First-principles data

Formula; Symmetry; Case; lab value; Method; Result
Pt₂Pd₅; C2/m; biaxial ε_∥ = -2%, (001) plane; -; r2SCAN; "lattice constant a 8.588 Å; lattice constant b 3.842 Å; lattice constant c 6.378 Å; density 14.70 g/cm³; mean distance to the nearest neighbour 2.719 Å; shortest distance from Pd to its first shell of neighbours 2.718 Å"
Ag₂CdZn₃Ga₂S₈; P1; -; -; r2SCAN; "lattice constant a 6.419 Å; lattice constant b 6.681 Å; lattice constant c 7.915 Å; density 4.502 g/cm³; mean distance to the nearest neighbour 2.336 Å; shortest distance from Cd to its first shell of neighbours 2.517 Å"
SrYZn2Ga2; P-3m1; -; -; r2SCAN; "lattice constant a 4.460 Å; lattice constant c 7.800 Å; density 5.522 g/cm³; mean distance to the nearest neighbour 2.794 Å"
Mn₃Si; Pm3̄n; NSP calculation; Mn3Si (Fm-3m): density = 6.72 g/cm³; PBEsol; "lattice constant a 4.403 Å; density 7.503 g/cm³; mean distance to the nearest neighbour 2.267 Å"
InCu₇O₄; C2/m; -; -; r2SCAN; "lattice constant a 6.383 Å; lattice constant b 5.996 Å; lattice constant c 9.062 Å; density 6.064 g/cm³; mean distance to the nearest neighbour 1.890 Å; β of the conventional cell 100.0 °"
Sr2Zn3Ga4Si; P-4m2; -0.8% biaxial strain in the (001) plane; -; r2SCAN; "lattice constant a 4.285 Å; lattice constant c 10.82 Å; density 5.669 g/cm³; mean distance to the nearest neighbour 2.699 Å; shortest distance from Ga to its first shell of neighbours 2.528 Å; longest distance from Ga to its first shell of neighbours 2.582 Å"
Sc₄P₃S; Cmmm; -; -; r2SCAN; "lattice constant a 7.490 Å; lattice constant b 10.58 Å; lattice constant c 3.739 Å; density 3.416 g/cm³; mean distance to the nearest neighbour 2.632 Å; shortest distance from Sc to its first shell of neighbours 2.618 Å"
CdHgZn₆Te₈; Cm; uniaxial [010] strain of +3%; -; r2SCAN; "lattice constant a 29.84 Å; lattice constant b 4.518 Å; lattice constant c 7.495 Å; density 5.860 g/cm³; mean distance to the nearest neighbour 2.673 Å; shortest distance from Cd to its first shell of neighbours 2.785 Å"
W₂Ir₄CuNi; P4/nmm; -; -; r2SCAN; "lattice constant a 3.892 Å; lattice constant c 14.69 Å; density 18.79 g/cm³; mean distance to the nearest neighbour 2.674 Å; shortest distance from Ni to its first shell of neighbours 2.670 Å; longest distance from Ni to its first shell of neighbours 2.752 Å"
Cs₂SnPbSe₆; P1; biaxial ε_∥ = -1%, (001) plane; -; r2SCAN; "lattice constant a 7.208 Å; lattice constant b 7.471 Å; lattice constant c 8.231 Å; density 4.845 g/cm³; mean distance to the nearest neighbour 2.774 Å; shortest distance from Se to its first shell of neighbours 2.385 Å"
Ga₆AlBN₄As₄; P1; biaxial ε_∥ = +1.5%, (001) plane; -; r2SCAN; "lattice constant a 6.815 Å; lattice constant b 6.878 Å; lattice constant c 7.019 Å; density 5.307 g/cm³; mean distance to the nearest neighbour 1.988 Å; shortest distance from Al to its first shell of neighbours 1.864 Å"
La₃C₂; R3̄m; 5 GPa; -; r2SCAN; "lattice constant a 3.716 Å; lattice constant c 29.25 Å; density 6.277 g/cm³; mean distance to the nearest neighbour 2.541 Å; mean distance from the La site to its first shell of neighbours 2.625 Å"
TiCuAu; P6/mmm; -; -; r2SCAN; "lattice constant a 4.502 Å; lattice constant c 10.43 Å; density 11.18 g/cm³; mean distance to the nearest neighbour 2.522 Å"
Ni2AgCu6Sn3; Imm2; at 10 GPa; -; r2SCAN; "lattice constant a 3.812 Å; lattice constant b 3.815 Å; lattice constant c 21.96 Å; density 10.01 g/cm³; mean distance to the nearest neighbour 2.613 Å; shortest distance from Ag to its first shell of neighbours 2.697 Å"
Ga6Al2Se5S3; P3m1; -; -; HSE06+D3; "lattice constant a 3.687 Å; lattice constant c 32.51 Å; density 4.180 g/cm³; mean distance to the nearest neighbour 2.405 Å; shortest distance from Al to its first shell of neighbours 2.338 Å; longest distance from Al to its first shell of neighbours 2.504 Å"
Y₂FeC₂; C2/m; biaxial ε_∥ = +3%, (001) plane; -; PBEsol; "lattice constant a 11.09 Å; lattice constant b 5.120 Å; lattice constant c 6.506 Å; density 5.446 g/cm³; mean distance to the nearest neighbour 2.074 Å; shortest distance from C to its first shell of neighbours 1.849 Å"
SrCu₂O₃; Cmmm; uniaxial [001] strain of -1.5%; SrCu2O3 (Cmmm): a = 3.93 Å (290 K, powder X-ray diffraction, on the paper's own axes); r2SCAN; "lattice constant a 3.935 Å; lattice constant b 11.53 Å; lattice constant c 3.463 Å; density 5.555 g/cm³; mean distance to the nearest neighbour 2.017 Å; shortest distance from Cu to its first shell of neighbours 1.894 Å"
C₃₈H₂₂; P2₁/c; 2 GPa; C38H22 (P21/c): a = 11.787, b = 5.957, c = 18.334 Å (single crystal, 173 K, single-crystal X-ray diffraction, on the paper's own axes); r2SCAN+D3(BJ); "lattice constant a 11.09 Å; lattice constant b 5.681 Å; lattice constant c 17.55 Å; density 1.464 g/cm³; mean distance to the nearest neighbour 1.154 Å; shortest distance from C to its first shell of neighbours 1.077 Å"
Zr₈In₄Cd₃Ga; I4/mmm; -; -; r2SCAN; "lattice constant a 6.281 Å; lattice constant c 17.28 Å; density 7.774 g/cm³; mean distance to the nearest neighbour 3.071 Å; shortest distance from In to its first shell of neighbours 3.129 Å; longest distance from In to its first shell of neighbours 3.141 Å"
PdAgBr₆; C2/m; biaxial ε_∥ = +1%, (001) plane; -; r2SCAN+D3(BJ); "lattice constant a 6.636 Å; lattice constant b 10.85 Å; lattice constant c 6.676 Å; density 4.979 g/cm³; mean distance to the nearest neighbour 2.513 Å; shortest distance from Pd to its first shell of neighbours 2.493 Å"
PbCdF₄; P4/mmm; -; -; HSE06; "lattice constant a 3.988 Å; lattice constant c 5.774 Å; density 7.155 g/cm³; mean distance to the nearest neighbour 2.419 Å; shortest distance from F to its first shell of neighbours 2.397 Å; longest distance from F to its first shell of neighbours 2.820 Å"
Zr₄GaB; P4/mcc; -; -; r2SCAN; "lattice constant a 6.404 Å; lattice constant c 5.398 Å; density 6.682 g/cm³; mean distance to the nearest neighbour 2.646 Å; shortest distance from Ga to its first shell of neighbours 2.699 Å; longest distance from Ga to its first shell of neighbours 2.881 Å"
C₃S₈; P1̄; -; a = 4.42, b = 9.136, c = 11.762 Å (X-ray diffraction, on the paper's own axes); r2SCAN+D3(BJ); "lattice constant a 4.342 Å; lattice constant b 9.111 Å; lattice constant c 11.74 Å; density 2.154 g/cm³; mean distance to the nearest neighbour 1.744 Å; shortest distance from S to its first shell of neighbours 1.646 Å"
BaSrZnP₂; Cmc2₁; -; -; r2SCAN; "lattice constant a 4.295 Å; lattice constant b 16.72 Å; lattice constant c 7.510 Å; density 4.339 g/cm³; mean distance to the nearest neighbour 2.744 Å"
Pt₅Cu₇; Cm; biaxial ε_∥ = +3%, (001) plane; -; r2SCAN; "lattice constant a 11.63 Å; lattice constant b 3.873 Å; lattice constant c 8.135 Å; density 14.68 g/cm³; mean distance to the nearest neighbour 2.555 Å; shortest distance from Pt to its first shell of neighbours 2.539 Å"
CaV₂O₆; C2/m; uniaxial [010] strain of -1.5%; CaV2O6 (C2/m): a = 10.049, b = 3.671, c = 7.033 Å (powder XRD, on the paper's own axes); r2SCAN; "lattice constant a 10.15 Å; lattice constant b 3.587 Å; lattice constant c 7.201 Å; density 3.092 g/cm³; mean distance to the nearest neighbour 1.778 Å; shortest distance from Ca to its first shell of neighbours 2.333 Å"
Ta₃W₂Mo₃; Imm2; biaxial ε_∥ = +0.5%, (010) plane; -; r2SCAN; "lattice constant a 3.218 Å; lattice constant b 4.544 Å; lattice constant c 18.18 Å; density 14.97 g/cm³; mean distance to the nearest neighbour 2.743 Å; shortest distance from W to its first shell of neighbours 2.702 Å"
BaCaAg₂As₂; P3̄m1; uniaxial [112̄0] strain of -1.5%; -; HSE06; "lattice constant a 4.560 Å; lattice constant c 8.365 Å; density 6.050 g/cm³; mean distance to the nearest neighbour 2.845 Å; shortest distance from As to its first shell of neighbours 2.619 Å; longest distance from As to its first shell of neighbours 2.635 Å"
Mg2SnHg2S5; R3m; at 8 GPa; -; r2SCAN; "lattice constant a 3.731 Å; lattice constant c 46.41 Å; density 6.491 g/cm³; mean distance to the nearest neighbour 2.611 Å; shortest distance from S to its first shell of neighbours 2.534 Å; longest distance from S to its first shell of neighbours 2.788 Å"
Ag₃In₂; P3̄m1; -; -; r2SCAN; "lattice constant a 4.629 Å; lattice constant c 5.691 Å; density 8.700 g/cm³; mean distance to the nearest neighbour 2.820 Å; shortest distance from Ag to another atom 2.808 Å"
FeCoB₂; Amm2; biaxial ε_∥ = +1%, (100) plane; -; PBEsol; "lattice constant a 2.967 Å; lattice constant b 2.859 Å; lattice constant c 7.328 Å; density 7.286 g/cm³; mean distance to the nearest neighbour 1.964 Å; shortest distance from Co to its first shell of neighbours 2.102 Å"
C₂₀H₁₂N₄S₄; C2/c; 2 GPa; C20H12N4S4 (C2/c): a = 11.796, b = 8.562, c = 18.814 Å (single crystal, 293 K, single-crystal X-ray diffraction, on the paper's own axes); r2SCAN+D3(BJ); "lattice constant a 10.80 Å; lattice constant b 8.452 Å; lattice constant c 17.53 Å; density 1.857 g/cm³; mean distance to the nearest neighbour 1.251 Å; shortest distance from S to its first shell of neighbours 1.606 Å"